{"compound": "Ca2MnTiO6", "space_group": "P21/c", "system": "temperature: 300", "method": "DFT-HSE06", "HSE06-BTE ratio of four-phonon to total scattering for heat-conducting modes at room temperature [%]": 8.5, "Λ_50 at room temperature (phonon BTE, HSE06) [nm]": 17.5}
{"compound": "ThRh2Au", "space_group": "P4/mmm", "method": "DFT-r2SCAN", "magnetic moment per atom [μB/atom]": 0.00}
{"compound": "Ag3 Sb1 Te3", "space_group": "R-3", "system": "temperature: 300, carriers: holes, doping: 19", "method": "strained cells' stresses (r2SCAN+rVV10)", "input longitudinal modulus for the AMSET calculation [GPa]": 64}
{"compound": "Pd1 Sc1", "space_group": "Pm-3m", "method": "DFT-r2SCAN", "net transport spin polarization along the majority-spin direction [%]": 0.00, "minimum plasma energy ħω_p over all directions [eV]": 6.82, "ω_p (maximum over directions) [eV]": 6.82, "electron mean free path–resistivity product λρ_0 [10⁻¹⁶ Ω m²]": 7.8, "best-axis resistivity scaling figure of merit ρ_0 × λ [10⁻¹⁶ Ω m²]": 7.8, "ρλ along the worst axis [10⁻¹⁶ Ω m²]": 7.8}
{"compound": "Al2 Ge1 Te1", "space_group": "I-42d", "method": "HSEsol", "static dielectric constant": 12.1}
{"compound": "B1 Ca3 O3 P1", "space_group": "P63/mmc", "method": "strained cells' stresses (r2SCAN+rVV10)", "input longitudinal modulus for the AMSET calculation [GPa]": 141}
{"compound": "tin diselenide", "space_group": "Fdd2", "method": "DFT-HSE06", "theoretical band gap [eV]": 2.41, "lab value": "SnSe2 (1T layered hexagonal (trigonal), P-3m1): band gap = 1.0 eV (optical absorption)"}
{"compound": "Ac1 Bi1", "space_group": "Fm-3m", "system": "temperature: 300, mass of: Bi, mass: 74.9", "method": "Boltzmann equation in PET-OMat, on a structure that the potential relaxed and DFT didn't, with Bi's mass set to 74.9", "remark": "without scattering by electrons; metallic, and in good metals electrons carry most of the heat; the lattice part leaves out scattering by electrons, so may be too high", "c-axis κ_L at room temperature (MLIP, phonon BTE, one element's mass modified) [W/m-K]": 9.51}
{"compound": "Br6 Ir1 Mn1", "space_group": "C2", "method": "time-dependent r2SCAN", "position of the main maximum of −Im(1/ε) in TD-DFT [eV]": 21.3}
{"compound": "cubic perovskite strontium titanate", "method": "r2SCANh", "heat of formation [eV atom⁻¹]": -3.48, "lab value": "formation enthalpy = -1653 kJ/mol, or -3.427 eV/atom (perovskite, galvanic cell measurements)"}
{"compound": "spinel CuInSnS4(1 0 3) surface", "space_group": "Imma", "method": "r2SCAN+rVV10", "E_surf [J m-2]": 0.69}
{"compound": "Au1 Mg2 Pd3", "space_group": "Pmmm", "system": "no spin", "method": "DFT-r2SCAN", "cell volume per atom [Å^3/atom]": 16.0}
{"compound": "Mg2In2TeS4", "space_group": "P-3m1", "system": "(0001) surface", "method": "r2SCAN+rVV10", "workfunction [eV]": 4.19}
{"compound": "Ba1 Li2 S4 Si1", "space_group": "I-42m", "method": "DFT-HSE06", "theoretical minimum vertical gap between the valence and conduction bands [eV]": 3.69}
{"compound": "Hg1 Mg2(1 0 0) surface", "space_group": "Pnma", "method": "r2SCAN+rVV10", "workfunction [eV]": 3.68}
{"compound": "Ni2VAl", "space_group": "Fm-3m", "method": "DFT-r2SCAN", "heat of formation [eV atom⁻¹]": -0.40}